crystal	space group	system	measured	theory	remark	result
Cd₂ZnSe₂S	Cmc2₁	-	-	r2SCAN+rVV10	-	bulk modulus B0 62 GPa
CaCuZnGe₂	I-4m2	-	-	DFT (r2SCAN)	-	magnetic moment per atom 0.00 μB/atom
Gd₂Tl₃Sn₃(112) surface	Pmmm	-	-	DFT (r2SCAN)	on (112), next to Gd and Sn	activation barrier Ea for dissociative adsorption of H₂(g) calculated with the r2SCAN functional 0.77 eV; dissociation barrier of adsorbed H₂ (r2SCAN) 0.98 eV; TS energy for H₂ bond scission calculated with the r2SCAN meta-GGA 0.77 eV
Pd₂Te₃(0001) surface	R-3m	-	-	r2SCAN+rVV10	-	work function φ 4.87 eV
La₂NiTiO₆	P2₁/c	-	-	r2SCAN+U+rVV10	-	magnetic moment per atom 0.00 μB/atom
ZrVN	P4/nmm	-	-	DFT (r2SCAN)	-	mass density 6.78 g/cm^3; decomposition energy (negative if stable) -55 meV per atom; cohesive energy of the solid 6.39 eV/atom; N(EF) 0.35 per eV per atom
ScTa₅C₅(131) surface	Cm	slab: large	-	RPBE	-	DFT-RPBE adsorption energy E_ads of O -1.442 eV
CaCoOS	P6₃mc	-	-	r2SCAN+U	-	mass density 3.58 g/cm^3
La₃AgGeS₇	P6₃	-	-	r2SCANh	-	E_form -1.81 eV/atom
V₅Si₄	P4₁2₁2	-	-	DFT-PBEsol	-	average volume per atom 12.9 Å³/atom
Ga2BiAs	I-42d	(102) surface	-	DFT (r2SCAN)	on (102), next to As and Ga	activation barrier Ea for dissociative adsorption of H₂(g) calculated with the r2SCAN functional 0.966 eV; r2SCAN energy of H₂ fragments coadsorbed on neighboring sites -0.06 eV; TS energy for H₂ bond scission calculated with the r2SCAN meta-GGA 0.97 eV
Ba₃SnP₃	P2₁/c	-	-	r2SCAN+rVV10	-	magnetic moment per atom 0.00 μB/atom
ZnAl2O4 spinel	Fd-3m	-	density = 4.58 g/cm³ (spinel)	r2SCAN+rVV10	-	mass density 4.65 g/cm^3; decomposition energy (negative if stable) -65 meV per atom; cohesive energy of the solid 5.89 eV/atom
Ca₃Si₂P₄	P2₁/c	-	-	DFT (r2SCAN)	-	E_form -1.04 eV/atom
Cu₂CdGeSe₂S₂	C2	-	-	hybrid DFT (HSE06)	-	calculated Eg 1.20 eV
Mn6Fe7	R-3m	-	-	DFT (r2SCAN)	-	bulk modulus B0 118 GPa
Zr₃Sn	I-4	-	Zr3Sn (Pm-3n): volume = 22.31 Å³/atom (diffraction)	DFT (r2SCAN)	-	average volume per atom 23.5 Å³/atom
K₂Au₃(001) surface	Immm	-	-	the study of adsorption in HSE06 (starting from r2SCAN's structures)	-	H adsorption energy (HSE06) 0.09 eV
InAlN₂	Pmc2₁	-	-	DFT (r2SCAN)	-	magnetic moment per atom 0.00 μB/atom
Cd3V2O8	Cmce	-	-	DFT (r2SCAN)	-	E_form -2.03 eV/atom
rocksalt hafnium nitride	Fm-3m	spin polarization neglected	HfN (Fm-3m): formation enthalpy = -374 kJ/mol (298 K)	DFT (r2SCAN)	-	E_form -1.88 eV/atom
Ca2Pt8P	P-6m2	(0001) surface	-	DFT (r2SCAN)	-	E_surf 1.29 J/m²
Na₂Mn₃O₇	P-1	-	volume = 11.43 Å³/atom (diffraction)	hybrid DFT (HSE06)	-	average volume per atom 11.4 Å³/atom
RbAg₆Te₂	P4/mmm	-	-	r2SCAN+rVV10	-	calculated Eg 0.00 eV